LuPdAl (Pnma), -3% uniaxial strain along [001]
functional: HSE
volume: 19 Å³/atom

L10 MnRh, on the lattice of PtMn
functional: GGA-PBEsol
net magnetic moment: 0.0 μB/atom

3R-GaSe, at 1.5 GPa
functional: vdW-DF3-opt1
volume: 23 Å³/atom
lab value: GaSe (P63/mmc) at ambient pressure: volume 24.13 Å³/atom (diffraction)

Ba2SnAsBi (Cmc21)
functional: GGA-PBEsol
density of states within about 0.2 eV of the Fermi level: 0.148 states/eV per atom

cesium rhodium bromide Cs$_{2}$RhBr$_{5}$ (P4/mmm, tetragonal), on the lattice of Cs2RhCl5
functional: GGA-PBEsol
computed band gap: 0.0 eV

indium telluride InTe (Fm$\bar{3}$m, cubic), at 1.5 GPa
functional: r²SCAN
volume: 29 Å³/atom
lab value: InTe (Fm-3m) at ambient pressure: volume 29.22 Å³/atom (diffraction)

Sc5SeS4 (R-3m)
functional: MACE-MPA-0 (machine-learned potential)
formation energy: -1.8 eV/atom

iron aluminum silicide Fe$_{4}$AlSi$_{3}$ (P4/mmm, tetragonal), -1.6% biaxial strain in the (100) plane
functional: GGA-PBEsol
density of states within about 0.2 eV of the Fermi level: 0.426 states/eV per atom
energy relative to the unstrained cell: 9.183 meV/atom
mean in-plane stress, positive in tension: -9.058 GPa

HfSn$_{3}$SSe$_{7}$ (Cm, monoclinic)
functional: GW (G0W0@r²SCAN)
computed smallest direct gap: 1.112 eV

strontium yttrium oxide Sr$_{2}$Y$_{2}$O$_{5}$ (P4/mmm, tetragonal)
functional: SevenNet-l3i5+D3(BJ) (machine-learned potential)
volume: 17 Å³/atom

RhAuCu4 (Pmmm)
functional: r²SCAN
density of states within about 0.2 eV of the Fermi level: 0.679 states/eV per atom

magnesium aluminum selenide Mg$_{3}$Al$_{2}$Se$_{6}$ (R3, rhombohedral)
functional: PET-OMAD-S (machine-learned potential)
elastic constant C44: 14.67 GPa
Poisson's ratio (Hill average): 0.293
longitudinal speed of sound in a polycrystal: 3.861 km/s
transverse speed of sound in a polycrystal: 2.090 km/s
elastic Debye temperature: 234.2 K

HgZnMg$_{2}$SSe$_{3}$ (Pm, monoclinic), at 2 GPa
functional: HSEsol
computed band gap: 1.8 eV

Co-Pd-Fe compound Co$_{2}$PdFe$_{4}$ (I4mm, tetragonal), +1.6% biaxial strain in the (110) plane, other dimensions held
functional: GGA-PBEsol
net magnetic moment: 2.0 μB/atom

Ag-Zn compound Ag$_{5}$Zn$_{3}$ (P4/mmm, tetragonal)
functional: GGA-PBEsol
volume: 16 Å³/atom

HgLi$_{2}$SiS$_{2}$Se$_{2}$ (Fmm2, orthorhombic)
functional: r²SCAN
volume: 22 Å³/atom

cesium barium zinc selenide Cs$_{2}$BaZn$_{2}$Se$_{4}$ (C2/m, monoclinic)
functional: r²SCAN
elastic Debye temperature: 166.7 K

lead titanium tin oxide PbTi$_{2}$SnO$_{6}$ (Fm$\bar{3}$m, cubic)
functional: GGA-PBEsol
bulk modulus: 190 GPa

iridium indium boride Ir$_{3}$InB (R$\bar{3}$m, rhombohedral)
functional: LDA
density of states within about 0.2 eV of the Fermi level: 0.621 states/eV per atom

Sc5SiSeS3 (Cm), -2.4% biaxial strain in the (010) plane
functional: r²SCAN
lattice constant a: 11.62 Å
lattice constant b: 5.355 Å
lattice constant c: 8.209 Å
density: 3.932 g/cm³
mean distance to the nearest neighbour: 2.562 Å
shortest distance from Si to its first shell of neighbours: 2.543 Å

NaSbS$_{2}$ (C2/m, monoclinic)
functional: WC
formation energy: -0.7 eV/atom

Nb-Rh-Al compound NbRh$_{4}$Al$_{5}$ (P4/mmm, tetragonal)
functional: PET-OMAD-S (machine-learned potential)
lowest optical phonon at the zone centre (negative if imaginary): 75.33 cm⁻¹

cobalt ruthenium nickel silicide CoRu$_{2}$Ni$_{3}$Si$_{6}$ (P4mm, tetragonal)
functional: r²SCAN
density: 7.047 g/cm³
mean distance to the nearest neighbour: 2.334 Å
lattice constant a: 3.089 Å
lattice constant c: 14.96 Å

Sc4RhCo2Hg (R-3m), -2.4% biaxial strain in the (0001) plane
functional: r²SCAN
net magnetic moment: 0.2 μB/atom

Sc-Pt-Pb compound ScPt$_{5}$Pb$_{2}$ (I4/mmm, tetragonal)
functional: r²SCAN
formation energy: -0.6 eV/atom

vanadium cadmium bromide VCdBr$_{4}$ (C2/m, monoclinic), spins up-up-down
functional: DSH
net magnetic moment: 0.2 μB/atom

hexagonal WC, -1.5% biaxial strain in the (11-20) plane
functional: HSE
volume: 10 Å³/atom
lab value: unstrained WC (P-6m2): volume 10.32 Å³/atom (diffraction)

TlNO2 (P3121), +2.4% biaxial strain in the (0001) plane, other dimensions held
functional: r²SCAN
energy relative to the unstrained cell: 2.007 meV/atom
mean in-plane stress, positive in tension: 1.234 GPa

Ta-Rh compound Ta$_{5}$Rh (Cmmm, orthorhombic)
functional: WC
density of states within about 0.2 eV of the Fermi level: 0.742 states/eV per atom

Hg$_{3}$SeTe$_{2}$ (I$\bar{4}$m2, tetragonal), at 6 GPa
functional: GGA-PBEsol
remark: without LO-TO splitting
highest zone-center phonon frequency: 183 cm-1

tantalum vanadium selenide TaVSe$_{5}$ (P$\bar{1}$, triclinic)
functional: PET-OMAD-S (machine-learned potential)
shear modulus (Hill average): 37.04 GPa
Young's modulus (Hill average): 91.49 GPa
Poisson's ratio (Hill average): 0.235
longitudinal speed of sound in a polycrystal: 3.868 km/s
transverse speed of sound in a polycrystal: 2.277 km/s
elastic Debye temperature: 273.1 K

Ti-Ta-Nb compound Ti$_{10}$TaNb (C2/m, monoclinic)
functional: r²SCAN+rVV10
volume: 17 Å³/atom